AlEu10Ga3Ru6 (space group R3) by PBE+U => a-axis lattice constant 14.20 Å, lattice constant c 8.723 Å
Co3N4 (space group Fd-3m) by r2SCAN meta-GGA => near-Fermi-level density of states (DOS, window half-width ≈ 0.4 eV) 0.686 states/eV per atom
Ru (space group Fm-3m), at 4 GPa by EAM (force field) => K_0 164 GPa [experiment: Ru (hcp, P63/mmc) at ambient pressure: bulk modulus = 320.8 GPa]
Se4TiZr (space group I-4m2) by revPBE => near-Fermi-level density of states (DOS, window half-width ≈ 0.2 eV) 0.245 states/eV per atom
GeN4SnZn2 (space group Pc), -0.75% uniaxial deformation along [001] by HSE06@PBE => theoretical band gap E_g 1.87 eV
Mo2SSe3 (space group P3m1) by PBE+D3(BJ) => V/N 19.1 A^3/atom
AlCHfNb (space group P-6m2) by r2SCAN meta-GGA => near-Fermi-level density of states (DOS, window half-width ≈ 0.4 eV) 0.346 states/eV per atom
kotulskite (PdTe) (space group P63/mmc) by DFT (PBEsol) => V/N 21.0 A^3/atom [experiment: volume = 21.17 Å³/atom (diffraction)]
Co3Fe4Mn (space group Pm), uniaxial strain ∥ [001]: -1.5%, transverse dimensions constant by DFT (PBEsol) => near-Fermi-level density of states (DOS, window half-width ≈ 0.2 eV) 0.967 states/eV per atom, near-E_F spin polarization 1.75 %, highest spin moment of any atom 2.507 μ_B, total energy per atom referenced to zero strain 3.708 meV atom⁻¹, σ_uniaxial (tensile > 0) -6.195 GPa
rock-salt SrO (space group Fm-3m), at 6 GPa by WC => theoretical smallest direct gap 3.226 eV [experiment: SrO (NaCl structure, Fm-3m) at ambient pressure: smallest direct gap = 5.79 eV (2 K, at X)]
KLiO6Ta2 (space group R3) by SevenNet-0+D3(BJ) (machine-learned potential) => V/N 12.3 A^3/atom
As6Ga5In (space group P3m1), -3% uniaxial deformation along [0001] by GFN1-xTB (tight binding) => lowest optical phonon frequency at Γ (imaginary shown as negative) 17.68 cm^-1